PdCuZn2 (P4/mmm) was studied in DFT (r2SCAN) (remark: without LO-TO splitting), where its highest zone-center phonon equals 220 cm⁻¹.

Within DFT-PBEsol, BiPtTe (#31) (+0.8% [001] uniaxial strain) (remark: without LO-TO splitting) is found to have a highest zone-center phonon of 163 cm⁻¹.

ordered BaEuIn₀.₅Ga₁.₅Al₂ (#107) was studied in PET-OMat-S (machine-learned potential) (remark: without LO-TO splitting), where its highest zone-center phonon equals 253 cm⁻¹.

Within DFT (LDA), ordered Al₂Sn₀.₅Si₀.₅Te (#82) (remark: without LO-TO splitting) is found to have a highest zone-center phonon of 432 cm⁻¹.

Within DFT (r2SCAN), rock-salt InP (Fm-3m) (-2.25% uniaxial strain along [111], other dimensions held) (remark: without LO-TO splitting) is found to have a highest zone-center phonon of 173 cm⁻¹. Measurements on unstrained InP (zinc blende, F-43m) find a highest zone-centre phonon of 305 cm⁻¹ (single crystal, 300 K, Raman scattering).

Within DFT (LDA), ordered SnS₀.₅Te₀.₅Se (#8) (remark: without LO-TO splitting) is found to have a highest zone-center phonon of 337 cm⁻¹.

V₂WTaS₈ (#25) (under biaxial strain of +0.8% in the (010) plane) was studied in rVV10 (remark: without LO-TO splitting), where its highest zone-center phonon equals 387 cm⁻¹.

Nb₂Ba₂O₇ (#12) (under 16 GPa) was studied in hybrid DFT (HSE06) (remark: without LO-TO splitting), where its highest zone-center phonon equals 880 cm⁻¹.